Computed values

Rb2PdO2 (Cmc21), on the lattice of K2PdO2 | HSE06 hybrid DFT | computed smallest direct gap 3.239 eV
RaS2 (C2/c), -0.8% biaxial strain in the (001) plane | GGA-PBEsol | computed smallest direct gap 1.527 eV
carbon dioxide (P4_2/mnm), at 2 GPa | r2SCANh | computed smallest direct gap 8.751 eV
Cd3ZnTe3S (Pmm2), +2% uniaxial strain along [001], other dimensions held | DFT-LDA (remark: doubtful: the gap is so narrow that the bands may be crossed or inverted) | computed smallest direct gap 0.112 eV
Ga3P2Sb (I-4m2), at 1.5 GPa | HSE06 hybrid DFT | computed smallest direct gap 1.328 eV; vs observed: Ga3P2Sb (alloy, F-43m): band gap 1.65 eV (film)
H2RbSn (C2), on the lattice of RbGeH2 | r2SCAN+SOC | computed smallest direct gap 2.372 eV
Ag3NbSeTe3 (R3m) | r2SCAN meta-GGA | computed smallest direct gap 1.657 eV
Cd4Zn3S6Se (R3m), at 1 GPa | HSE06 hybrid DFT | computed smallest direct gap 1.754 eV
HfO2 (Pca21), -3% uniaxial strain along [010] | r2SCAN meta-GGA | computed smallest direct gap 5.034 eV; vs observed: unstrained HfO2 (monoclinic, P21/c): smallest direct gap 5.61 eV (powder, 300 K, diffuse reflectance)
Bi2Mg2Sr (I4/mmm), +1% biaxial strain in the (001) plane | mBJ | computed smallest direct gap 0.540 eV
Sr4TeSe3 (R-3m) | optB86b-vdW | computed smallest direct gap 2.325 eV
TCNE (P2_1/c), at 2 GPa | rVV10 | computed smallest direct gap 1.821 eV